According to HSE06, Ba₂O₃ (P4/mmm) has a computed direct gap Eg^dir of 2.72 eV. At the r²SCAN+U linear response level, FeMoCl6 (R3) (transition: Curie) shows a TC^MFA (linear response) of 455 K, a Curie-Weiss temperature from linear response of -436 K and a linear-response magnon bandwidth W of 74 meV. As measured, TaRh3 (Pm-3m) has a volume of 14.38 Å³/atom (diffraction). At the r²SCAN level, L12 TaRh3 (Pm-3m) shows a cell volume per atom of 14.4 Å³ per atom. At the r²SCAN+U level, CsCaCrF6 (Imma) shows a maximum local magnetic moment of 2.39 μB, a magnetization of 0.00 T and a ferromagnetic stabilization energy relative to the lowest competing magnetic order of -13 meV per magnetic atom. At the r²SCAN+U level, Sc3V2F15 (Pmm2) shows a cell volume per atom of 16.2 Å³ per atom. At the r²SCAN level, BeCr₂S₄ (Pnma) shows a net magnetization of 0.86 μ_B/atom. According to r²SCAN, Be3ReN4 (P-43m) has a formation enthalpy of -0.68 eV per atom. In the lab, Mn3O4 (I41/amd) shows an ordered moment of 4.2 μB (give or take 0.1, for Mn²⁺ on the tetrahedral site, the largest, at 10 K, by neutron diffraction, on a powder of the natural mineral). At the r²SCAN+U level, Mn3O4 (Cmmm) shows a maximum local magnetic moment of 4.23 μB.